Computed values

LaPt₄Zn (space group F-43m, No. 216) / DFT-PBEsol (remark: without LO-TO splitting) / highest zone-center phonon frequency 242 cm⁻¹
MgAs₂ (space group I4₁22, No. 98) / PET-OMAD-S (machine-learned potential) (remark: without LO-TO splitting) / highest zone-center phonon frequency 292 cm⁻¹
Hg₆S₂Te₃Se (space group P1, No. 1) / Stillinger-Weber (force field) (remark: without LO-TO splitting) / highest zone-center phonon frequency 332 cm⁻¹
AgCu2Br4 (space group I-4), on the lattice of AgCu2I4 / DFT-r2SCAN (remark: without LO-TO splitting) / highest zone-center phonon frequency 160 cm⁻¹
Hf₂PbGeO₈ (space group Cmmm, No. 65) / DFT-r2SCAN (remark: without LO-TO splitting) / highest zone-center phonon frequency 773 cm⁻¹
K₂TlCl₃ (space group Immm, No. 71), under biaxial strain of +1.5% in the (100) plane / SevenNet-0 (machine-learned potential) (remark: without LO-TO splitting) / highest zone-center phonon frequency 129 cm⁻¹
Ga₂InAsSb₂ (space group Imm2, No. 44), +4.5% axial strain along [001] at fixed cross-section / PET-MAD-S 1.6 (machine-learned potential) (remark: without LO-TO splitting) / highest zone-center phonon frequency 221 cm⁻¹
cubic antiperovskite Ca₃AuN, +2.4% strain applied along the [001] axis / DFT-r2SCAN (remark: without LO-TO splitting) / highest zone-center phonon frequency 347 cm⁻¹
wurtz-kesterite CZSiS, (100) in-plane biaxial strain of +2.4%, no out-of-plane cell relaxation / DFT-r2SCAN (remark: without LO-TO splitting) / highest zone-center phonon frequency 485 cm⁻¹
cubic perovskite strontium metasilicate / DFT-PBEsol (remark: without LO-TO splitting) / highest zone-center phonon frequency 623 cm⁻¹
SrAgGe₃ (space group I4mm, No. 107) / HISS (remark: doubtful: differences from other cells or methods may come from unequal k-meshes, smearings or other settings; without LO-TO splitting) / highest zone-center phonon frequency 226 cm⁻¹
Cu2Ga2GeO6 (space group C2/m), at 9 GPa / PET-OMat-S (machine-learned potential) (remark: without LO-TO splitting) / highest zone-center phonon frequency 724 cm⁻¹
PbC₂N₂S₂ (space group P-1, No. 2) / rVV10 (remark: without LO-TO splitting) / highest zone-center phonon frequency 2028 cm⁻¹ [experimental value: PbC2N2S2 (C2/c): highest zone-centre phonon = 2034 cm⁻¹ (powder, 295 K, Raman)]
ordered Cd₀.₇₅Zn₀.₂₅O (space group Pm, No. 6) / DFT-PBEsol (remark: without LO-TO splitting) / highest zone-center phonon frequency 497 cm⁻¹
MgHfNiZn (space group F-43m), on the lattice of MgHfPtZn / PET-OMat-S (machine-learned potential) (remark: without LO-TO splitting) / highest zone-center phonon frequency 242 cm⁻¹
ordered AgTe₀.₅S₀.₅ (space group Cmc2₁, No. 36) / DFT-PBEsol (remark: without LO-TO splitting) / highest zone-center phonon frequency 268 cm⁻¹
CdHgSe2 (space group Cm), +1.5% biaxial strain in the (001) plane, other dimensions held / Stillinger-Weber (force field) (remark: without LO-TO splitting) / highest zone-center phonon frequency 240 cm⁻¹
Na₂YBiSe₄ (space group P2/m, No. 10), lattice parameters set to Na₂AcBiSe₄ values / MACE-MPA-0 (machine-learned potential) (remark: without LO-TO splitting) / highest zone-center phonon frequency 188 cm⁻¹
Rb₂PtF₄Cl₂ (space group I4/mmm, No. 139), lattice parameters set to Cs₂PtF₄Cl₂ values / DFT-r2SCAN (remark: without LO-TO splitting) / highest zone-center phonon frequency 559 cm⁻¹
Sr₂CoZnO₂Se₂ (space group P3m1, No. 156), -1% strain applied along the [11-20] axis / DFT-PBEsol (remark: not the ground state; doubtful: the k-mesh, or the interpolation on it, may be too coarse; without LO-TO splitting) / highest zone-center phonon frequency 619 cm⁻¹
Pd7Ni (space group Fm-3m) / DFT-PBEsol (remark: without LO-TO splitting) / highest zone-center phonon frequency 253 cm⁻¹
Cd₃HgS₂Se₂ (space group R3m, No. 160) / Stillinger-Weber (force field) (remark: without LO-TO splitting) / highest zone-center phonon frequency 363 cm⁻¹
Cd6TeS4Se (space group Cm) / DFT-r2SCAN (remark: without LO-TO splitting) / highest zone-center phonon frequency 283 cm⁻¹
CaNi₂Cd (space group R-3m, No. 166), lattice parameters set to BaNi₂Cd values / DFT-r2SCAN (remark: without LO-TO splitting) / highest zone-center phonon frequency 223 cm⁻¹
WAl₅ (space group R32, No. 155), +3.6% strain applied along the [1-100] axis / PET-MAD-S 1.6 (machine-learned potential) (remark: without LO-TO splitting) / highest zone-center phonon frequency 392 cm⁻¹
CdZn3S3Se (space group R3m) / DFT-r2SCAN (remark: without LO-TO splitting) / highest zone-center phonon frequency 338 cm⁻¹
BaSrAgBi (space group F-43m), +4.5% biaxial strain in the (111) plane, other dimensions held / DFT-r2SCAN (remark: without LO-TO splitting) / highest zone-center phonon frequency 91 cm⁻¹
BaBi (space group C2/m, No. 12) / PET-OMAD-S (machine-learned potential) (remark: without LO-TO splitting) / highest zone-center phonon frequency 110 cm⁻¹
SrCdSn₂P₄ (space group I-4, No. 82) / PET-OMat-S (machine-learned potential) (remark: without LO-TO splitting) / highest zone-center phonon frequency 325 cm⁻¹
W4AlC2As (space group P-6m2) / DFT-PBEsol (remark: without LO-TO splitting) / highest zone-center phonon frequency 641 cm⁻¹
TiWVC₃ (space group P3m1, No. 156), under biaxial strain of -1% in the (10-10) plane / DFT-r2SCAN (remark: without LO-TO splitting) / highest zone-center phonon frequency 696 cm⁻¹
NaLuPo₂ (space group R-3m, No. 166), +0.8% strain applied along the [11-20] axis / DFT-PBEsol (remark: without LO-TO splitting) / highest zone-center phonon frequency 147 cm⁻¹